DFT results

Compound	Space group	Case	Functional	Remark	Theoretical band gap E$_{g}$ [eV]	measured
Hf3WO8	Immm	on the lattice of Ir3WO8	HSE12	doubtful	1.07	-
intermetallic Zr$_{6}$PtPd	Pm$\bar{3}$	-	HSE06 hybrid DFT	-	0.00	-
tungsten platinum molybdenum sulfide WPtMo$_{2}$S$_{8}$	P$\bar{6}$m2	-	HSE06+D3(BJ)	-	0.00	-
HgPb$_{3}$SeTe$_{3}$	Amm2	-	BLYP	doubtful: it relaxed to a cell whose proportions differ from the given one's by over 8%	0.39	-
half-Heusler SnAlLi	-	-	GGA-PBEsol	doubtful: the gap is so narrow that the bands may be crossed or inverted	0.03	-
intermetallic CuAl	Pmmm	cell parameters taken from PtAl	HSE03	-	0.00	unstrained CuAl (C2/m): band gap 0 eV (metallic, no gap)
In$_{2}$SeMoO$_{8}$	Cmmm	-	HISS	-	2.71	-
titanium molybdenum silicide Ti$_{3}$Mo$_{3}$Si$_{4}$	Amm2	-	AM05	-	0.00	-
intermetallic V$_{2}$Ir$_{3}$In	P4/mmm	-	HSE06 hybrid DFT	-	0.00	-
potassium chloride KCl$_{3}$	R$\bar{3}$m	-	HSE06 hybrid DFT	-	4.04	-
sodium strontium lanthanum selenide NaSr$_{2}$LaSe$_{4}$	P2/m	-	M06-SX	-	2.47	-
InBa$_{2}$O$_{3}$F	P4/nmm	+1% biaxial strain parallel to (001)	r2SCAN meta-GGA	-	2.81	unstrained InBa2O3F (P4/nmm): band gap 4.28 eV (powder, diffuse reflectance)
TaAg$_{3}$Se$_{2}$Te$_{2}$	Cmm2	-	GW (G₀W₀@r2SCAN)	-	2.36	-
magnesium zinc indium oxide MgZnIn$_{4}$O$_{8}$	F$\bar{4}$3m	ε_[111] = -0.75%, uniaxial	HSE06 hybrid DFT	-	3.23	-
3R-MoS2	R3m	+1% uniaxial strain along [1-100]	r2SCAN+D3(BJ)	-	0.92	-
zirconium titanium nitride ZrTi$_{3}$N$_{2}$	Imma	-	AM05	-	0.00	-
TiMg$_{2}$GeO$_{6}$	C2/m	cell parameters taken from Mg$_{2}$SiGeO$_{6}$	r2SCAN meta-GGA	-	2.43	-
intermetallic Ta$_{2}$Mo$_{3}$IrAl$_{2}$	P4mm	-	HSE06 hybrid DFT	-	0.00	-
AlCl₃	No. 148	pressure: 4.5 GPa	vdW-DF2	-	5.01	-
Sr$_{2}$OTe	P4/nmm	cell parameters taken from Ba$_{2}$OTe	GLLB-SC	-	4.36	-
TaTe4	P4/mcc	+3.38% shear strain between [110] and [001]	GGA-PBEsol	-	0.00	unstrained TaTe4 (P4/mcc): band gap 0 eV (metallic, no gap)
Mg$_{3}$HgTe$_{3}$Se	Pm	-	HSE06 hybrid DFT	-	1.58	-
intermetallic VPt$_{3}$Zn$_{2}$	P4/mmm	-	HSEsol	-	0.00	-
tin germanide SnGe	P6$_{3}$mc	+1% [0001] uniaxial strain, lateral dimensions fixed	HSE06 hybrid DFT	-	0.00	-
MgCd4Te2Se3	P1	-	AM05	-	0.93	-
Mo$_{2}$GeSi$_{3}$	P4/mmm	-	SCAN	-	0.00	-
lead zirconium hafnium oxide Pb$_{3}$Zr$_{2}$HfO$_{9}$	P3m1	-	HSE06 hybrid DFT	-	4.20	-
Al$_{2}$CTe	P$\bar{4}$m2	-	r2SCAN meta-GGA	-	0.00	-
rubidium gallium scandium oxide Rb$_{2}$GaScO$_{4}$	P2/m	-	DFT-LDA	-	2.84	-
Ge3O4	P21/c	+1.5% uniaxial strain along [001]	r2SCAN+rVV10	-	2.65	-
vanadium silicide VSi	P2$_{1}$3	cell parameters taken from WSi	GGA-PBEsol	-	0.00	-
SrHfNiAs2	I-4m2	-	HSE06 hybrid DFT	-	0.57	-